Computed values

## Sn2SSe3 in P-3m1, no. 164, constrained to the Mo2SSe3 lattice
DFT (LDA) results
remark: doubtful
N(E) within ~0.4 eV of E_F: 0.588 states/eV per atom

## CuLiBr2 in P-4m2, no. 115, (001) in-plane biaxial strain of +1.5%
PBE+D3(BJ) results
lowest zone-center optical phonon frequency (negative if imaginary): 72.44 cm⁻¹
average electronic part of the relative permittivity: 4.116
isotropically averaged refractive index n(λ → ∞): 2.029

## Ni4SiGe3 in Pm
DFT-PBEsol results
N(E) within ~0.2 eV of E_F: 0.292 states/eV per atom

## Co2MoVAs4 in P-6m2
PET-OMat-S (machine-learned potential) results
stiffness matrix element C44: 106.8 GPa

## ZrO2 in P42/nmc, -1.2% biaxial strain in the (110) plane
DFT-PBE results
remark: without LO-TO splitting
highest Γ-point phonon frequency: 634 cm⁻¹
observed: unstrained ZrO2 (tetragonal, P42/nmc): highest zone-centre phonon = 648 cm⁻¹ (powder, Raman spectroscopy)

## Ge5Si9 in R3m, no. 160, under uniaxial strain of -1.5% in the [0001] direction
DFT-PBE results
conduction-band effective mass: 0.27 m0

## Ga3InTe4 in P3m1, no. 156
r2SCAN+D3(BJ) results
theoretical minimum direct energy gap: 0.779 eV

## CsCl-type LiAg in Pm-3m
r2SCAN+D3(BJ) results
theoretical bandgap: 0.00 eV

## HfSiC2 in P3m1, -0.5% biaxial strain in the (11-20) plane
DFT-PBE results
lattice parameter a: 3.323 angstrom
lattice parameter c: 10.98 angstrom
D_calc: 7.261 g/cm³
⟨d_NN⟩: 1.978 angstrom
shortest center-to-vertex distance in the C coordination polyhedron: 1.853 angstrom
longest C–X distance (X = first-shell neighbor): 2.226 angstrom

## Hf2SnSiO8 in Immm, no. 71
PBE0@PBE results
theoretical bandgap: 4.67 eV

## Cs2Te (cesium telluride) in P63/mmc, no. 194
GW (G0W0@PBE) results
theoretical bandgap: 3.17 eV
observed: Cs2Te (Pnma): band gap = 3.3 eV

## CaRbI3 in Pnma, no. 62
RPBE results
remark: doubtful
orientationally averaged effective hole mass (harmonic average): 0.781 m0

## Al2GaSb3 in P3m1, no. 156, under 1 GPa pressure
DFT-PBEsol results
lattice parameter a: 4.324 angstrom
lattice parameter c: 10.58 angstrom
D_calc: 4.737 g/cm³
⟨d_NN⟩: 2.643 angstrom
shortest center-to-vertex distance in the Al coordination polyhedron: 2.648 angstrom
longest Al–X distance (X = first-shell neighbor): 2.657 angstrom

## CoFe3 in Cmmm, no. 65, +1.5% strain along the [001] axis, no transverse cell relaxation
DFT (LDA) results
net spin moment: 2.02 μ_B/atom
observed: unstrained Fe0.75Co0.25 (alloy, Im-3m): saturation moment per atom = 2.45 μB (magnetization)

## AlGaPSb in R3m, no. 160, under biaxial strain of +2% in the (0001) plane, other dimensions fixed
DFT-PBE results
remark: without LO-TO splitting
highest Γ-point phonon frequency: 335 cm⁻¹

## MnCdIn2Cl6 in R3, no. 146
DFT-PBEsol results
conduction-band effective mass: 1.45 m0